GGA-PBEsol run on Rb2CdCl2Br2 (I4/mmm) finished: volume = 32.4 Å³/atom
PET-MAD-S 1.6 (machine-learned potential) run on Ti-Nb compound Ti3Nb2 (No. 139) finished: minimum optical phonon frequency ω_min at the Γ point (imaginary modes negative) = 90.12 cm⁻¹
LAK run on tetragonal platinum monosulfide, Nb_Pt, 1 in 16 (remark: doubtful: the moment doesn't fit the electron count, so bands are partly filled on this k-mesh) finished: M_tot per cell = 2.199 μB, largest atomic spin magnetic moment = 1.419 μB
GGA-PBEsol run on BaSrW2O8 (I-4m2) finished: isotropic shear modulus μ (Hill approximation) = 18.29 GPa, polycrystalline Young's modulus (Hill) = 49.87 GPa, C11 = 112.0 GPa, C12 = 21.59 GPa, C13 = 36.32 GPa
r²SCAN run on ordered Mg0.25Zn0.75O (No. 26), P_O (site 3 of 4), 1 in 16 (remark: doubtful) finished: M_tot per cell = 1 μB
r²SCAN run on La4Zr3O12 (R-3), Cl substituting for O (4-fold site), 1 in 24 (remark: doubtful) finished: substitutional energy = 3.84 eV
GGA-PBEsol run on PbAt2 (No. 166) finished: calculated lowest direct bandgap = 1.455 eV
SevenNet-0 (machine-learned potential) run on Cs2Ti2Te3Se (P1) finished: enthalpy of formation = -1.05 eV atom⁻¹
DFT-LDA run on TaMo3S7Se (No. 156), As_S (site 3 of 7), 1 in 28 finished: DOS within ~0.4 eV of EF = 0.199 states/eV per atom
HSE run on ordered AlP0.5As0.5 (No. 122) finished: compression modulus = 84 GPa
PBEsol+DMFT run on Fe-Co-Pt compound FeCo4Pt (No. 191) finished: largest screened d-shell local moment in the paramagnetic phase = 2.253 μB, largest unscreened (instantaneous) d-shell local moment = 2.614 μB
HISS run on zinc diphosphide (100) surface (No. 33), 13.8 Å film finished: calculated bandgap energy = 2.47 eV; vs experiment: bulk ZnP2 (P43212): band gap = 2.1 eV (single crystal, indirect gap)
r²SCAN run on Pd-Sn compound PdSn4 (No. 68) finished: lattice parameter along the a axis = 6.466 Å, unit-cell parameter b = 11.61 Å, unit-cell parameter c = 6.447 Å, crystal density = 7.980 g/cm³, mean distance to the closest neighbouring atom = 2.805 Å, avg. distance from Pd to its 8 NNs = 2.808 Å; vs experiment: a = 6.441 Å (298 K, Bond X-ray diffractometry, on the paper's own axes)
DFT-LDA run on HPb2PF10 (No. 2), Sb_Pb, 1 in 4 (remark: doubtful: it includes the strain energy of another functional's geometry) finished: substitutional energy = 2.95 eV
HSEsol run on zirconium titanium nitride ZrTiN (No. 12), (010) surface, 7.9 Å film finished: DOS within ~0.2 eV of EF = 0.491 states/eV per atom
r²SCAN run on calcium rhodium indium antimonide Ca2Rh4InSb3 (No. 21), Pb_Sb (4-fold site), 1 in 9 finished: lattice parameter along the a axis = 6.166 Å, unit-cell parameter b = 6.166 Å, unit-cell parameter c = 11.12 Å, average distance from the dopant site to its 4 nearest neighbors = 2.758 Å, ΔV/V (per-atom volumes) = 0.591 %
GGA-PBEsol run on CV2 (Pbcn), (110) surface, 3.5 Å film finished: DOS within ~0.2 eV of EF = 0.883 states/eV per atom
WC run on magnesium mercury beryllium sulfide MgHgBeS3 (No. 156), (11-20) surface, 7.7 Å film (remark: doubtful: it includes the strain energy of another functional's geometry) finished: E_surf = 0.38 J m-2
r²SCAN run on CuGePSe (11-20) surface (No. 160), 5.8 Å film finished: DOS within ~0.2 eV of EF = 0.483 states/eV per atom
GGA-PBEsol run on Mn-Fe compound Mn2Fe5 (No. 2) finished: compression modulus = 243 GPa
MGGAC run on Zr2N2O (No. 71), vanadium incorporated on the Zr sublattice, under +3% of biaxial strain in the (100) plane (on the ordered crystal's own axes), 10% V finished: M_tot per cell = 1.012 μB, largest atomic spin magnetic moment = 0.987 μB
GGA-PBEsol run on Sr-Mg-In-Al compound SrMgIn2Al (No. 119), Sn_Mg, 1 in 5 finished: substitutional energy = 0.38 eV
GGA-PBEsol run on Sr2ZnGa2 (C2/m) finished: minimum optical phonon frequency ω_min at the Γ point (imaginary modes negative) = 57.58 cm⁻¹
GGA-PBEsol run on Be6Hg2Mg3ZnTe12 (No. 8) (remark: doubtful) finished: effective mass of electrons = 0.34 m₀